Computed values

We ran DFT (LDA) on SnVS₂Se₂ (space group P3m1) ((0001)-plane biaxial strain: -0.8%) and found that its magnetic moment is 0.2 μB per atom. We ran DFT-PBE on Co2P-type FeMnP and found that its maximum atom-resolved spin moment is 2.520 μB. In the lab, it shows an ordered moment of 2.6 μB (for Mn). When ordered NiGe₀.₅Si₀.₅ (space group Pmn2₁) (+3% (001) biaxial strain, out-of-plane dimension fixed) is calculated with DFT-PBEsol, the density of states within about 0.2 eV of the Fermi energy is 0.282 states/eV per atom and the mean in-plane stress (negative in compression) is 10.20 GPa. When ordered Hf₀.₅Ti₀.₅O₂ (space group I4̄m2) ((100)-plane biaxial strain: -3%) is calculated with SevenNet-0 (machine-learned potential), the mean atomic volume is 13 Å^3/atom. We ran CHGNet 0.3.0 (machine-learned potential) on ordered Mg₀.₅Zn₀.₅O (space group R3̄m) ((0001)-plane biaxial strain: -2%) and found that its strain energy Es is 7.185 meV atom⁻¹ and its mean in-plane stress (negative in compression) is -5.988 GPa. We ran DFT-r2SCAN on Y₂PF₃ (space group Cmmm) (at p = 2 GPa) (remark: doubtful: two programs disagree under PBEsol) and found that its softest optical mode frequency at q = 0 (negative if unstable) is -57.58 cm^-1. We ran SevenNet-l3i5 (machine-learned potential) on GaAl₂As₃ (space group I4̄m2) (+3% (110) biaxial strain, out-of-plane dimension fixed) and found that its softest optical mode frequency at q = 0 (negative if unstable) is 87.06 cm^-1. When TiSi₂O₆ (space group C2) ((001)-plane biaxial strain: +1.5%) is calculated with rigid-ion Morse (force field), the mean atomic volume is 15 Å^3/atom.